RbBiTe2 [P63/mmc] by r2SCAN+SOC → formation energy -0.66 eV per atom
Ba2ZrSnO6 [P4/mmm] by MS2 (remark: doubtful: it includes the strain energy of another functional's geometry) → formation energy -2.98 eV per atom
Al3Cu [P4/mmm] by r2SCAN meta-GGA → formation energy -0.10 eV per atom
Nb4CN3 [P3m1], P3m1 order with 25% unlike pairs by r2SCAN+D3(BJ)-ATM → formation energy -1.03 eV per atom
CuSe [Fm-3m] by PBE+D3(BJ) → formation energy -0.07 eV per atom [observed: CuSe (P63/mmc): formation enthalpy = -39.6 kJ/mol, or -0.205 eV per atom (at 298 K, by calorimetry)]
C4Hf3Si2W3 [P3m1] by DFT (PBEsol) → formation energy -0.40 eV per atom
Ga3LuO6 [R3] by DFT (PBEsol) (remark: doubtful: it includes the strain energy of another functional's geometry) → formation energy -2.37 eV per atom
AsO8Si2Ta [I-4m2] by DFT (PBE) → formation energy -2.29 eV per atom
As4Cd2SbV [Pmm2] by PET-OMAD-S+D3(BJ) (machine-learned potential) → formation energy 0.21 eV per atom
Al2Ni2O9Sb2 [Pbam] by PBE+U → formation energy -2.05 eV per atom
Co2RuSi6 [P-3m1] by DFT (PBEsol) (remark: doubtful: it includes the strain energy of another functional's geometry) → formation energy -0.45 eV per atom
GaNW3 [Pm-3m] by DFT (PBEsol) → formation energy 0.01 eV per atom
IrRu [P4/mmm] by optB88-vdW (remark: doubtful: it includes the strain energy of another functional's geometry) → formation energy -0.03 eV per atom
AsBaPZn2 [P3m1] by DFT (PBEsol) → formation energy -0.65 eV per atom
Cr2Se2Te [R3m] by rev-vdW-DF2 → formation energy -0.29 eV per atom
iron orthotantalate (FeTaO4) [P2_1/c] by DFT (PBEsol) (remark: not the ground state) → formation energy -2.11 eV per atom